{"compound": "InI (indium iodide)", "space_group": "Cmcm", "system": "(010) facet, 12.5 Å slab", "method": "r2SCAN+rVV10+SOC", "calculated band-gap energy [eV]": 1.54}
{"compound": "L10 PtFe", "lab value": "ordered moment 2.8 μB (for Fe, by neutron diffraction, on a bulk sample)", "method": "PBEsol", "remark": "not the ground state", "N(E) within ~0.4 eV of EF [states/eV per atom]": 1.180, "largest single-site spin moment (m_max) [μB]": 2.817}
{"compound": "CdHgSe2 (cadmium mercury selenide)", "space_group": "Pmn2_1", "system": "(110) facet, 11.4 Å slab", "method": "Stillinger-Weber (force field)", "surface energy γ [J/m^2]": 0.57}
{"compound": "MgZnO2 (magnesium zinc oxide)", "space_group": "P3m1", "system": "point defect N_O (next to 1 Mg and 3 Zn), doped with 16.7% nitrogen and biaxially strained by +2.4% in the (0001) plane", "method": "PBE", "net magnetic moment of the simulation cell (spin only) [μB]": 1, "largest single-site spin moment (m_max) [μB]": 0.427}
{"compound": "WSSe", "system": "point defect Cr_W in a sheet, with 8.33% chromium", "method": "PBEsol", "remark": "doubtful", "calculated widest gap in the density of states around EF [eV]": 1.358, "calculated HOMO-LUMO gap [eV]": 1.358}
{"compound": "GaAlNP", "space_group": "P3m1", "system": "neutral point defect V_Al (next to 3 N), 36 atoms/cell", "method": "r2SCAN0", "remark": "doubtful: the k-mesh, or the interpolation on it, may be too coarse", "net magnetic moment of the simulation cell (spin only) [μB]": 1, "largest single-site spin moment (m_max) [μB]": 0.149}
{"compound": "PdPt3SiGe3", "space_group": "I4mm", "method": "PET-OMAD-S (machine-learned potential)", "atomic volume [A^3/atom]": 15.3}
{"compound": "C49 TiSi2 (100) surface", "system": "5.3 Å slab", "method": "SevenNet-0 (machine-learned potential)", "surface energy γ [J/m^2]": 1.66}
{"compound": "Ti2CN", "space_group": "R-3m", "system": "(11-20) surface, 9.1 Å film", "method": "WC", "N(E) within ~0.2 eV of EF [states/eV per atom]": 0.465}
{"compound": "Ta2NbCN2", "space_group": "Amm2", "system": "(010) surface, 4.6 Å film", "method": "BLYP", "remark": "doubtful: it includes the strain energy of another functional's geometry", "surface energy γ [J/m^2]": 2.93}
{"compound": "fluorite-type PtAl2", "space_group": "Fm-3m", "lab value": "formation enthalpy -252 kJ/mol (quoted from the de Boer and Pretorius compilations)", "method": "PBE", "formation energy per atom [eV per atom]": -0.89}
{"compound": "alpha-quartz SiO2 (0001) surface", "space_group": "P3_221", "system": "5.5 Å slab", "lab value": "bulk SiO2 (quartz, P3121): band gap 9.0 eV (approximate)", "method": "HSE06@PBE", "calculated band-gap energy [eV]": 5.31}
{"compound": "HfTi3N2", "space_group": "Amm2", "system": "O substituting for N (next to 1 Hf and 5 Ti), 1 in 8", "method": "r2SCAN", "N(E) within ~0.4 eV of EF [states/eV per atom]": 0.462}
{"compound": "MoCrAl intermetallic", "space_group": "I4mm", "system": "(110) facet, 6.6 Å slab", "method": "r2SCAN", "remark": "doubtful", "electron work function [eV]": 4.88}
{"compound": "MgLa2TiO6", "space_group": "R-3", "system": "(11-20) surface, 8.4 Å film", "method": "PBEsol", "surface energy γ [J/m^2]": 1.09}
{"compound": "ZrGeO4", "space_group": "P4/nbm", "system": "point defect In_Ge, 1 of 4 replaced", "method": "PET-OMat-S (machine-learned potential)", "substitutional energy [eV]": 2.32}